Computed values

## MnPS3 (C2/m), neutral S vacancy (site 1 of 2), 30-atom cell
rev-vdW-DF2 results
largest displacement of a host atom: 0.305 Å

## trigonal MgGeN2 (P3m1, no. 156), (11-20)-oriented surface, 9.6 Å thick film
PBE+D3 results
VBM depth below vacuum: 4.80 eV

## tetragonal Ti2RbCP (P4mm, no. 99)
PBE results
volume per atom: 23.7 Å^3/atom

## monoclinic magnesium indium antimonide (MgIn2Sb) (Cm, no. 8), (010)-oriented surface, 8.2 Å thick film
PBE+D3(BJ) results
E_vac − E_F: 3.90 eV

## tetragonal intermetallic HfZrCu (I4mm, no. 107)
PET-MAD-S 1.6 (machine-learned potential) results
bulk modulus B: 103 GPa

## monoclinic Nb2SeS3Br4 (Cm, no. 8)
rev-vdW-DF2 results
remark: doubtful: it includes the strain energy of another functional's geometry
ΔH_f: -1.04 eV/atom

## tetragonal Hf4CN2 (I-4m2, no. 119)
PBE results
N(E) within ~0.4 eV of E_F: 0.483 states/eV per atom

## hexagonal Zn2SSe (P63mc, no. 186)
PBEsol results
ΔH_f: -0.73 eV/atom

## fcc Co
PBE results
density of states at the Fermi energy: 1.163 states/eV per atom
average band velocity magnitude at E_F: 3.809 10⁵ m/s
spin polarization P close to the Fermi level: -74.72 %
largest atomic spin magnetic moment: 1.674 μ_B
measured: Co (cubic close-packed (fcc), nanocrystalline, Fm-3m): ordered moment 1.8 μB (film, 21.6 nm, for Co, 300 K, SQUID magnetometry)

## InGaAsP (Pmm2), neutral Ga vacancy (site 2 of 3), 24-atom cell, from the pure elements
PET-OMat-S (machine-learned potential) results
formation energy: 3.55 eV

## trigonal Al4Se3S (P3m1, no. 156), Zn atom occupying an Al lattice site (site 4 of 4), site fraction 1/16
PBE+D3(BJ) results
remark: doubtful: the moment doesn't fit the electron count, so bands are partly filled on this k-mesh
net μ_spin per cell: 0.556 μ_B
largest atomic spin magnetic moment: 0.025 μ_B

## Ta2NbN3 (P-6), Ti substituting for Nb, 25% Ti
PBEsol results
lattice parameter along the a axis: 5.176 Å
c: 2.883 Å
average distance from the dopant site to its 6 nearest neighbors: 2.141 Å
atomic volume change ΔΩ/Ω_0: -0.863 %